Calculated properties

In the lab, Ag2Te3Mo3O16 (C2) shows a band gap of 2.85 eV. At the HSE level, Ag<sub>2</sub>Te<sub>3</sub>Mo<sub>3</sub>O<sub>16</sub> (C2) shows a calculated widest gap near the Fermi level of 3.293 eV and a calculated gap between filled and empty levels of 3.293 eV.

According to r²SCAN, Pb<sub>4</sub>SnS<sub>4</sub>Te (R3m) has an energy of formation of -0.6 eV/atom.

According to r²SCAN, ordered Hf<sub>0.5</sub>Zr<sub>0.5</sub>O (P321) has a density of 9.898 g/cm³, a mean distance to the nearest neighbour of 2.171 Å, a lattice constant a of 5.247 Å, a lattice constant c of 6.369 Å, a mean distance from Zr to its 3 nearest neighbours of 2.214 Å and a mean distance from Hf to its 3 nearest neighbours of 2.204 Å.

At the GFN1-xTB (tight binding) level, a neutral Si vacancy (VSi) (next to 2 C) in GeSiC (Cm) (36-site supercell) shows a density of states within about 0.4 eV of the Fermi level of 0.187 states/eV per atom.

At the TM level, Cu<sub>2</sub>ZnAsS<sub>4</sub> (I-42m) shows a density of states within about 0.4 eV of the Fermi level of 0.321 states/eV per atom.

According to r²SCAN, Cu substituting for Au (site 2 of 2) in Au (C2/m) (1 in 27) has a lattice constant a of 4.990 Å, a lattice constant b of 2.884 Å, a lattice constant c of 7.437 Å, a mean distance from the doped site to its 12 nearest neighbours of 2.860 Å and a change in volume per atom of -1.110 %.

At the GGA-PBEsol level, Mg<sub>3</sub>Au<sub>4</sub>Sn (Im-3m) shows a density of states within about 0.4 eV of the Fermi level of 0.286 states/eV per atom.

According to GGA-PBEsol, Bi incorporated on the Ru sublattice (BiRu) (site 1 of 2) in 9R-BaRuO<sub>3</sub> (R-3m) (on 1 of 6 sublattice sites) has a density of states within about 0.4 eV of the Fermi level of 0.560 states/eV per atom.

According to r²SCAN, Pd incorporated on the Sn sublattice (PdSn) in tetragonal SnO (on 1 of 16 sublattice sites) has a density of states within about 0.4 eV of the Fermi level of 0.028 states/eV per atom.

At the r²SCAN level, the (001) facet of Zr<sub>2</sub>TiRh<sub>3</sub> (Immm) (film thickness 14.6 Å) shows a mean distance to the nearest neighbour of 2.646 Å, a distance between the film's outermost nuclei of 12.23 Å and a shortest distance between two atoms of 2.566 Å.

At the r2SCAN+rVV10 level, V substituting for Bi (next to 3 S) in Bi3Te2S (P-3m1) (1 in 18) shows a substitution energy of -0.6 eV.

At the DFT-LDA level, an isolated sheet of HfS<sub>2</sub> (R-3m) (thickness 1 layer) shows an electron affinity of 5.4 eV.

According to HSE, CaAu<sub>5</sub> (P6/mmm) (remark: doubtful) has a density of states within about 0.4 eV of the Fermi level of 0.319 states/eV per atom.

At the BEEF-vdW level, the (100) facet of Cu<sub>2</sub>BSe<sub>3</sub> (Cmc2<sub>1</sub>) (film thickness 11.0 Å) shows a work function of 5.5 eV.

At the vdW-DF3-opt1 level, Ba incorporated on the Sr sublattice (BaSr) in orthorhombic SrSnO<sub>3</sub> (Pnma) (on 1 of 8 sublattice sites) (remark: doubtful: it includes the strain energy of another functional's geometry) shows a substitution energy of 0.4 eV.

At the r²SCAN level, Sb incorporated on the Nb sublattice (SbNb) in Heusler NbCo<sub>2</sub>Al (Fm-3m) (on 1 of 8 sublattice sites) shows a density of states within about 0.4 eV of the Fermi level of 0.239 states/eV per atom, a spin polarisation near the Fermi level of 95.37 %, a net spin moment of the cell of 16 μB and a largest spin moment on one atom of 1.253 μB.

At the HISS level, TaRh4 (I4/mmm) shows a calculated band gap of 0.0 eV.

At the HSE level, W incorporated on the Ca sublattice (WCa) in CaMgY<sub>2</sub> (P4mm) (on 1 of 8 sublattice sites) shows a substitution energy of 3.1 eV.

According to r2SCAN+D3(BJ), a neutral Se vacancy (VSe) (next to 2 Hf and 1 Zr) in HfZrSe<sub>3</sub>Te (C2/m) (36-site supercell) has a mean outward shift of the defect site's first shell of neighbours of 0.394 Å and a largest shift of a host atom of 0.403 Å.

At the r²SCAN level, As incorporated on the Mo sublattice (AsMo) (6-fold site) in Mo<sub>3</sub>B<sub>2</sub> (P4/mbm) (on 1 of 18 sublattice sites) shows a density of states within about 0.4 eV of the Fermi level of 0.483 states/eV per atom.

At the PET-OMAD-S+D3(BJ) (machine-learned potential) level, NaLi<sub>2</sub>Ca<sub>6</sub>N<sub>3</sub>Te<sub>3</sub> (C2/m) shows a transverse speed of sound in a polycrystal of 3.509 km/s and an elastic Debye temperature of 429.3 K.

According to GGA-PBEsol, the (11-20) facet of Ag<sub>3</sub>Al<sub>4</sub> (R-3m) (film thickness 7.4 Å) has a calculated band gap of 0.0 eV.

According to r²SCAN, Sc<sub>3</sub>AgZn<sub>8</sub> (P3m1) has a volume of 16 Å³/atom.

According to GGA-PBEsol, As incorporated on the P sublattice (AsP) in KPO<sub>2</sub>F<sub>2</sub> (Pnma) (on 1 of 4 sublattice sites) has a calculated widest gap near the Fermi level of 4.318 eV and a calculated gap between filled and empty levels of 4.318 eV.

According to rMGGAC, Ba<sub>2</sub>Ga<sub>3</sub>Si (P-6m2) has a density of states within about 0.4 eV of the Fermi level of 0.481 states/eV per atom.

According to SOGGA, Ge incorporated on the Ga sublattice (GeGa) (next to 1 Ga, 1 S and 2 Te) in a sheet of ordered GaTe<sub>0.5</sub>S<sub>0.5</sub> (on 1 of 16 sublattice sites) (remark: doubtful: it includes the strain energy of another functional's geometry) has a substitution energy of 1.2 eV.

According to WC, the (11-20) facet of ordered Mg<sub>1.5</sub>Zn<sub>1.5</sub>La (R3m) (film thickness 7.5 Å) has a density of states within about 0.2 eV of the Fermi level of 0.724 states/eV per atom.

According to optB88-vdW, the (010) facet of Ba<sub>2</sub>Cu<sub>2</sub>BiS<sub>5</sub> (C2/m) (film thickness 4.0 Å) has a density of states within about 0.2 eV of the Fermi level of 0.497 states/eV per atom.

At the EAM (force field) level, the (10-10) facet of MoNi<sub>3</sub> (P6<sub>3</sub>/mmc) (film thickness 8.7 Å) shows a surface energy of 1.7 J/m2.

At the MACE-MPA-0 (machine-learned potential) level, a neutral Co antisite on the Ni site (CoNi) (site 5 of 5) in Co<sub>3</sub>Ni<sub>5</sub> (Pmm2) (supercell of 32 atoms, under cobalt-rich conditions) shows a defect formation energy of 0.0 eV.

At the r²SCAN level, In incorporated on the Pd sublattice (InPd) in antiperovskite Co<sub>3</sub>PdN (on 1 of 8 sublattice sites) shows a lattice constant a of 3.795 Å, a mean distance from the doped site to its 12 nearest neighbours of 2.698 Å and a change in volume per atom of 0.435 %.

At the r²SCAN level, Co substituting for Fe in L10 NiFe (P4/mmm) (1 in 16) shows a density of states within about 0.4 eV of the Fermi level of 0.594 states/eV per atom, a spin polarisation near the Fermi level of -56.77 %, a net spin moment of the cell of 55.83 μB and a largest spin moment on one atom of 2.984 μB.